Simulation summary

[r2SCAN meta-GGA] Zr7TiPd16Ga8 (Fm-3m, #225): theoretical band gap = 0.00 eV
[HSE06 hybrid DFT] MgSnF6 (R-3, #148): theoretical band gap = 7.80 eV
[r2SCAN+rVV10] P4O7 (P2_1/c, #14): shear modulus G = 9 GPa, Young's modulus of elasticity = 23 GPa
[r2SCAN meta-GGA] Co7Pt (Fm-3m, #225): E_form = -0.01 eV per atom
[HSE06+D3] TiSeCl (P2_1/m, #11): theoretical band gap = 1.19 eV
[r2SCAN meta-GGA] Ho2NiIn(110) (P4/mmm, #123), NSP calculation: surface energy per unit area = 1.06 J/m2
[the study of adsorption in HSE06+D4 (starting from r2SCAN+rVV10's structures)] Cu2CdGeSe3S(010) (Cm, #8) (remark: at this coverage): adsorption energy of hydrogen from HSE06 with the D4 dispersion correction = 0.70 eV
[r2SCAN+rVV10] Rb2Pb2Te3(20-1) (C2/c, #15): surface energy per unit area = 0.25 J/m2
[the study of a defect (r2SCAN, against HSE06's band edges)] Ti2ON2 (P1, #1), cobalt-for-titanium substitution: formation energy of the defect with the Fermi level at mid-gap, under growth conditions that favour it = 1.82 eV
[r2SCAN meta-GGA] Ta4NbC4(001) (I4/m, #87): E_vac − EF = 3.66 eV
[r2SCAN+U] Cu16In7SbO32 (C2): bulk modulus K = 161 GPa
[r2SCAN meta-GGA] BaGaBi2 (Cmcm, #63): density ρ = 7.43 g/cm3, decomposition energy ΔEd (compound minus competing phases) = 115 meV/atom, cohesive energy (E_coh) = 2.88 eV per atom, density of states at the Fermi level = 0.59 per eV per atom
[r2SCAN meta-GGA] HfN (P6_3/mmc, #194), NSP calculation: E_form = -1.95 eV per atom [experiment: HfN (B1, Fm-3m): formation enthalpy -88.2 kcal/mol, or -1.91 eV/atom (298 K)]
[r2SCAN+U] Y16Mo15O48Te(10-1) (P-1, #2): surface energy per unit area = 1.39 J/m2
[r2SCAN meta-GGA] ErAuPb (F-43m), (110) surface: E_vac − EF = 3.93 eV
[r2SCAN+rVV10] Dy3BiO3 (C2/m, #12): conduction-band effective mass = 1.81 m0
[r2SCAN meta-GGA] Ca2ZnAsN (P21/m): bulk modulus K = 65 GPa
[r2SCAN meta-GGA] CaMg6Ga2 (P4/mmm, #123): density ρ = 2.65 g/cm3, decomposition energy ΔEd (compound minus competing phases) = 8 meV/atom, cohesive energy (E_coh) = 2.20 eV per atom, density of states at the Fermi level = 0.33 per eV per atom
[r2SCAN+rVV10] CePt2In6Pb (I4/mmm, #139): shear modulus G = 36 GPa, Young's modulus of elasticity = 94 GPa
[r2SCAN meta-GGA] HfTi2N (P63/mmc), (0001) surface: surface energy per unit area = 2.10 J/m2
[r2SCAN meta-GGA] BaY2O4 (Pnma, #62): density ρ = 5.77 g/cm3, decomposition energy ΔEd (compound minus competing phases) = -29 meV/atom, cohesive energy (E_coh) = 6.68 eV per atom
[r2SCAN meta-GGA] Mn2RuGe (I-4m2, #119): bulk modulus K = 149 GPa
[RPBE] LaRhIn2(112) (Cmcm, #63): RPBE ΔE_ads(*H) = -0.25 eV, RPBE ΔE_ads(*S) = -1.45 eV, RPBE adsorption energy difference E_ads(H) − E_ads(S) = 1.20 eV
[r2SCAN meta-GGA] KLa20Ag3S32(110) (I-4, #82): surface energy per unit area = 0.62 J/m2
[r2SCAN meta-GGA] Ga2Al4O8(O2) (Pnnm, #58): E_form = -2.61 eV per atom
[r2SCAN meta-GGA] Ti5Ge3 (P6_3/mcm, #193): E_form = -0.75 eV per atom [experiment: formation enthalpy -558 kJ/mol (give or take 0.052, by the third law with an estimated entropy, at 298 K, by Knudsen effusion mass spectrometry)]
[r2SCAN+rVV10] La4Bi2O (I4/mmm, #139): elongation ratio of the Wulff shape = 1, flatness of the equilibrium crystal shape = 1.365, surface energy weighted by Wulff facet area fractions = 0.73 J/m2, formation energy at a particle size of 5 nm = -1.430 eV per atom
[RPBE] Li3Cu7P4(100) (C2/m, #12): RPBE ΔE_ads(*H) = -0.091 eV
[r2SCANh] Cu2ZnGeSe4 (I-4), no spin: E_form = -0.49 eV per atom
[the study of doping limits (r2SCAN, against HSE06's band edges)] Mg4ZnSe5 (R3m, #160): n-type pinning energy below the CBM = -0.217 eV
[HSEsol] Cu2Ga2Te3Se (C2, #5): theoretical lowest direct bandgap = 1.34 eV, theoretical fundamental gap including spin–orbit effects = 1.15 eV, density ρ = 5.98 g/cm3, decomposition energy ΔEd (compound minus competing phases) = 12 meV/atom
[G0W0@r2SCAN] NiGe(BO3)2 (R-3, #148), start: r²SCAN: fundamental gap from single-shot GW on top of r²SCAN = 6.11 eV, smallest same-spin direct gap from G0W0 on top of r²SCAN = 6.12 eV, splitting between majority- and minority-spin conduction band minima in r²SCAN-based G0W0 = 0.07 eV, quasiparticle spin splitting of the VB edge in r²SCAN-based G_0W_0 = 0.37 eV